UTe4Br5 (P-1): calculated and measured properties

Volume
- expt.: 35.16 Å³/atom (diffraction)
- calculated, r2SCAN+rVV10: 35.18 Å³/atom